| Compound | Symmetry | Case | Theory | Volume [Å³/atom] | experiment |
|---|---|---|---|---|---|
| Ti₈AgPdZn₂ | I4/mmm | - | DFT-r2SCAN | 16.3 | - |
| hcp elemental rhodium | P6₃/mmc | - | PET-OMat-S (machine-learned potential) | 14.1 | Rh (Fm-3m): volume 13.75 Å³/atom (diffraction) |
| stannic sulfide (SnS₂) | Fd3̄m | at 1 gigapascals | DFT-PBEsol | 22.6 | - |
| MgPd₆In | P4/mmm | - | PET-OMAD-S (machine-learned potential) | 15.3 | - |